Simulation summary

| Formula | Space group | System | Functional | Remark | Computed E_g [eV] | experiment |
|---|---|---|---|---|---|---|
| trigonal GaAl2P3 | P3m1, #156 | - | HSE12 | - | 2.38 | - |
| monoclinic CsVAs2O7 | C2, #5 | biaxially strained by +1.5% in the (010) plane | PBEsol | - | 0.15 | - |
| monoclinic Ru5Rh | C2/m, #12 | biaxially strained by +1.2% in the (001) plane | HSE06 | - | 0.00 | - |
| Ag6AsPO8 | R3 | -1.5% biaxial strain in the (10-10) plane | evGW0@r2SCAN | - | 1.85 | - |
| La3CuZrS7 | P63 | -2.4% biaxial strain in the (10-10) plane | HISS | - | 3.15 | - |
| tetragonal AgGa2PSe2 | I-4m2, #119 | biaxially strained by +0.5% in the (001) plane | HSEsol | - | 1.16 | - |
| BaSrO2 | P-6m2 | -2% uniaxial strain along [11-20] | HSE06@PBE | - | 4.29 | - |
| Ge3Bi6SbAs2 | C2/m | - | vdW-DF2 | - | 0.00 | - |
| orthorhombic perovskite strontium molybdate(IV) | Imma, #74 | ε_[001] = +0.75%, uniaxial | PBEsol | - | 0.00 | - |
| antiperovskite Ni3GaC | - | - | HSE06 | - | 0.00 | - |
| tetragonal sodium aluminum fluoride | I4/mmm, #139 | at 20 gigapascals | r2SCAN | - | 6.71 | - |
| trigonal ordered Ga0.5Al0.5N | P3m1, #156 | P3m1 configuration, 12% heteroatomic pairs | HSE06 | - | 3.76 | - |
| cubic AgAu4Sn | F-43m, #216 | - | PBEsol | - | 0.00 | - |
| trigonal SrCoGaO6 | P-31c, #163 | - | PBEsol+DMFT | - | 0.00 | - |
| orthorhombic YGe3 | Cmcm, #63 | biaxially strained by +2% in the (100) plane | r2SCAN+D3(BJ)-ATM | - | 0.00 | - |
| SbGaO3 | Pm-3m | - | DD-r2SCANH | - | 1.94 | - |
| rhombohedral Ba2LaTaO6 | R-3, #148 | ε_[1-100] = +1.5%, uniaxial | RS-DDH | doubtful: the cells may differ in a second way, such as a distortion that only some of them made, so their differences needn't come from the stated change | 5.51 | - |
| monoclinic gallium(III) selenide | - | ε_[010] = -0.5%, uniaxial | M05-2X | - | 4.69 | unstrained Ga2Se3 (β, Cc): band gap 2.04 eV (77 K, indirect, electroabsorption) |
| monoclinic ZrPtS4 | C2/m, #12 | - | HSE03+SOC | - | 1.68 | - |
| orthorhombic Zr2Co2Ni | Immm, #71 | - | r2SCAN | - | 0.00 | - |
| Cs2N3I | P4/mbm | on the lattice of Cs2N3Br | HSE06 | - | 5.18 | - |
| rhombohedral tantalum dioxide | R-3m, #166 | - | r2SCAN+D3(BJ) | - | 0.00 | TaO2 (P42/mnm): band gap 0.3 eV (film, spectroscopic ellipsometry) |
| monoclinic Ru4NiAl5 | C2/m, #12 | +3% strain along [010], no Poisson relaxation | r2SCAN | - | 0.00 | - |
| CaGe2O5 | P-1 | at 3 GPa | LDA | - | 2.79 | - |